DFT results

Within r2SCAN+SOC, LaNi2P2 (No. 139) (-1% isotropic strain within the (001) plane) is found to have a computed energy gap of 0.00 eV. When unstrained LaNi2P2 (I4/mmm) is measured, the band gap is 0 eV (metallic, no gap).
Within DFT (r2SCAN), barium yttrium oxide (No. 227) is found to have a wavenumber of the lowest-lying optical phonon at the Brillouin zone centre (negative if imaginary) of 110.7 1/cm, an average lattice thermal conductivity at 300 K of 9.153 W m⁻¹ K⁻¹ and an average lattice thermal conductivity of the isotopically pure crystal at 300 K of 9.173 W m⁻¹ K⁻¹. When BaY2O4 (orthorhombic, Pnma) is measured, the thermal conductivity is 3.1 W/(m K) (298 K).
Y2PtNi (P4/mmm) was studied in DFT (PBEsol), where its electronic density of states near the Fermi level (within about 0.2 eV) equals 0.638 states/eV per atom, its Voigt–Reuss–Hill shear modulus equals 40.25 GPa, its isotropic Young's modulus in the Voigt–Reuss–Hill (VRH) scheme equals 107.2 GPa, its elastic tensor component C11 equals 165.6 GPa, its elastic tensor component C12 equals 73.65 GPa and its elastic tensor component C13 equals 78.87 GPa.
MgAg2SnSe4 (No. 121) was studied in rMS-RPBEl, where its computed energy gap equals 0.26 eV.
Sc2InN3 (No. 164) (pressure: 2 GPa) was studied in GW (G0W0@PBE), where its computed energy gap equals 2.05 eV.
Within DFT (PBEsol), Cs4BeSb2 (No. 166) is found to have a bulk modulus B of 12 GPa.
half-Heusler TiIrSb (No. 216) was studied in PET-OMAD-S (machine-learned potential), where its wavenumber of the lowest-lying optical phonon at the Brillouin zone centre (negative if imaginary) equals 181.1 1/cm, its average lattice thermal conductivity at 300 K equals 17.25 W m⁻¹ K⁻¹ and its average lattice thermal conductivity of the isotopically pure crystal at 300 K equals 17.50 W m⁻¹ K⁻¹.
B7PSb6 (No. 119) was studied in DFT (r2SCAN), where its ρ equals 5.813 g cm⁻³, its average nearest-neighbor distance equals 2.219 angstrom, its lattice constant a equals 3.640 angstrom, its lattice constant c equals 36.11 angstrom and its average nearest-neighbor distance at the 4-coordinate B site equals 2.232 angstrom.